Task: estimate the DFT-PBEsol result for yttrium nickel gold carbide (Y₂NiAuC) [P4/mmm].
Answer: density of electronic states g(E) within roughly 0.2 eV on either side of the Fermi level 0.646 states/eV per atom, Hill-averaged shear modulus GH 53.84 GPa, VRH Young's modulus 140.6 GPa, elastic stiffness constant C11 213.4 GPa, elastic stiffness constant C12 50.70 GPa and elastic stiffness constant C13 69.31 GPa

Q: What does DFT-r2SCAN give for the Ta-Nb-Pt compound Ta₅Nb₃Pt₂ [Amm2]?
A: The calculated band-gap energy is 0.0 eV.

Q: What does DFT-HSE06 give for chalcopyrite zinc silicon nitride (+1% biaxial strain in the (110) plane)?
A: The calculated band-gap energy is 4.6 eV.

Task: estimate the DFT-PBEsol result for AlBN₂ [Pmc2₁].
Answer: transverse acoustic velocity vT in polycrystalline form 7.035 km/s and Debye characteristic temperature from elastic data 1159 K

Task: estimate the mBEEF result for FeCo2AlC [P4/mmm].
Answer: density of electronic states g(E) within roughly 0.4 eV on either side of the Fermi level 0.520 states/eV per atom, DOS spin polarization near EF -22.48 % and maximum atom-resolved spin moment 2.094 μB

Task: estimate the DFT-PBEsol result for the Ta-V-In compound TaVIn [Imma].
Answer: bulk modulus 169 GPa

Q: What does DFT-PBEsol give for dimanganese arsenide [P4/nmm] (on the lattice of Mn2Sb)?
A: The minimum optical phonon frequency ω_min at the Γ point (imaginary modes negative) is 34.27 1/cm.

Q: What does HSE12+SOC give for bismuth oxide (Bi₄O₇) [P-1] (+2% biaxial strain in the (001) plane)?
A: The calculated direct gap Eg,dir is 2.683 eV.
Experimentally, unstrained Bi4O7 (P-1) has a band gap of 1.82 eV (powder, UV-vis diffuse reflectance).

Q: What does DFT-HSE06 give for tantalum niobium vanadium nitride (TaNb₂V₂N₅) [P3m1]?
A: The density of electronic states g(E) within roughly 0.2 eV on either side of the Fermi level is 0.038 states/eV per atom.

Task: estimate the DFT-r2SCAN result for the Pt-Ni-Cu-Ru compound Pt₂Ni₂CuRu₃ [Fmmm] (+1% biaxial strain in the (001) plane) (remark: without LO-TO splitting).
Answer: highest optical phonon frequency at Γ 258 1/cm

Task: estimate the DFT-PBEsol result for BiSbGeO₅ [Cm].
Answer: direction-averaged optical dielectric constant 5.324 and mean long-wavelength refractive index 2.308

Q: What does rVV10 give for WMo2S5Te [P3m1] (-0.5% biaxial strain in the (0001) plane)?
A: The minimum optical phonon frequency ω_min at the Γ point (imaginary modes negative) is 21.19 1/cm.

Q: What does HSE12s give for AgCuHgSnTe₄ [I-4] (at 2 GPa)?
A: The calculated band-gap energy is 0.4 eV.

Task: estimate the SevenNet-l3i5 (machine-learned potential) result for the Ta-Cu compound Ta₃Cu₂ [I4/mmm].
Answer: Hill-averaged shear modulus GH 43.42 GPa, VRH Young's modulus 120.8 GPa, elastic stiffness constant C11 208.6 GPa, elastic stiffness constant C12 172.6 GPa, elastic stiffness constant C13 164.5 GPa and elastic stiffness constant C33 250.6 GPa

Q: What does MACE-MPA-0 (machine-learned potential) give for KCd2InTe2Se2 [Fmm2]?
A: The bulk modulus is 23 GPa.

Task: estimate the DFT-PBEsol result for Tl2Te5 [I4/m].
Answer: formation energy 0.0 eV per atom

Q: What does DFT-PBEsol give for Hg₂SnGeAs₃P [P1]?
A: The formation energy is 0.0 eV per atom.

Q: What does WC give for potassium scandium telluride (KScTe₂) [R-3m]?
A: The elastic stiffness constant C13 is 19.38 GPa, the elastic stiffness constant C33 is 54.70 GPa, the elastic stiffness constant C44 is 20.69 GPa, the Voigt-Reuss-Hill Poisson ratio ν_VRH is 0.245, the longitudinal acoustic velocity (polycrystalline average) is 3.633 km/s and the transverse acoustic velocity vT in polycrystalline form is 2.110 km/s.

Q: What does MS1 give for beryllium magnesium zinc sulfide (BeMgZn₂S₄) [P-42m] (-1.5% biaxial strain in the (100) plane)?
A: The strain energy Es is 3.145 meV per atom and the mean in-plane stress (negative in compression) is -1.639 GPa.

Q: What does DFT-r2SCAN give for the Y-Pd compound YPd [Cmcm] (+2.4% uniaxial strain along [010])?
A: The volume is 22 Å³ per atom.

Task: estimate the DFT-HSE06 result for sodium bismuth sulfide [Pm].
Answer: calculated band-gap energy 0.7 eV
When NaBiS2 (alloy, Fm-3m) is measured, the band gap is 1.4 eV (nanostructure, optical absorption).

Q: What does r²SCAN+D3(BJ) give for tin(IV) bromide [P-43m] (remark: without LO-TO splitting)?
A: The highest optical phonon frequency at Γ is 265 1/cm.

Q: What does r²SCAN+D3(BJ)-ATM give for barium strontium cadmium oxide (BaSr₂Cd₂O₅) [C2/m] (remark: doubtful: it includes the strain energy of another functional's geometry)?
A: The formation energy is -2.3 eV per atom.

Task: estimate the optB88-vdW result for Hf₂PtSe₄Te₂ [P3m1].
Answer: calculated band-gap energy 0.0 eV